Calculated properties

We ran TM on In3GaP3As (space group Pm) and found that its volume is 24.6 Å³ per atom.

We ran DFT-PBEsol on Sc3AgAl2 (space group P4/mmm) (lattice fixed to that of Sc3CuAl2) and found that its D(E) averaged from about 0.2 eV below to about 0.2 eV above E_F is 0.656 states/eV per atom.

We ran DFT (LDA) on ordered Mg0.5Cd0.5Cu (space group Fm-3m) and found that its formation energy is -0.05 eV per atom.

When Ga3Al2AsSb4 (space group Imm2) (+1.5% uniaxial strain along [010]) is calculated with DFT-HSE06, the frequency of the lowest Γ-point optical mode (negative values denote imaginary frequencies) is 49.66 cm⁻¹.

When NaBaNb2O6 (space group P4/mmm) is calculated with BEEF-vdW, the D(E) averaged from about 0.2 eV below to about 0.2 eV above E_F is 0.195 states/eV per atom.

We ran GW (G₀W₀@r²SCAN) on GaAl2As3 (space group C2221) and found that its computed band gap E_g is 2.05 eV.

We ran r²SCAN+rVV10 on HfZrSe3Te (space group P3m1) and found that its lattice parameter a is 3.821 Å, its cell length c is 12.70 Å, its density ρ is 6.559 g/cc, its avg. NN distance r_NN is 2.715 Å, its minimum first-shell distance around Se is 2.657 Å and its distance from selenium to the furthest atom in its first coordination sphere is 2.700 Å.

We ran DFT (LDA) on SrIrNiP2 (space group I-4m2) and found that its volume is 17.0 Å³ per atom.

When BaCu2As2 (space group P4/nmm) ([001], [100] shear strain component = +3.6%) is calculated with DFT-r2SCAN, the avg. NN distance r_NN is 2.656 Å, the minimum first-shell distance around Cu is 2.481 Å and the distance from copper to the furthest atom in its first coordination sphere is 2.598 Å.

When CdZn2Te3 (space group P3m1) (at 1.5 GPa) is calculated with r²SCANh, the computed band gap E_g is 2.01 eV.

We ran r²SCAN50 on GaSe (space group Pnnm) and found that its volume is 25.7 Å³ per atom. Experimentally, GaSe (P63/mmc) has a volume of 24.13 Å³/atom (diffraction).

We ran DFT-r2SCAN on ordered Cd0.2Hg0.8Se (space group Imm2) and found that its density ρ is 7.392 g/cc, its avg. NN distance r_NN is 2.668 Å, its lattice parameter a is 4.373 Å, its b-axis lattice constant is 21.83 Å, its cell length c is 6.163 Å and its mean bond length between the Se site and its 4 nearest neighbours is 2.673 Å.

We ran DFT-PBEsol on cubic double perovskite Sr2AlTaO6 and found that its static relative permittivity is 25.8. When it is measured, the static permittivity is 12.

We ran DFT-r2SCAN on LuTe (space group P-6m2) and found that its D(E) averaged from about 0.2 eV below to about 0.2 eV above E_F is 0.985 states/eV per atom, its ⟨v_F⟩ is 3.825 10⁵ m/s, its isotropic shear modulus μ (Hill approximation) is 42.62 GPa, its polycrystalline Young's modulus (Hill) is 105.7 GPa, its elastic stiffness constant C11 is 102.0 GPa and its elastic stiffness constant C12 is 41.30 GPa.

When Sc3InAlN5 (space group I4mm) is calculated with PET-MAD-S 1.6 (machine-learned potential), the volume is 11.1 Å³ per atom.

We ran DFT-PBEsol on La2GaTe (space group R-3m) and found that its ρ(300 K) is 100.1 μΩ cm.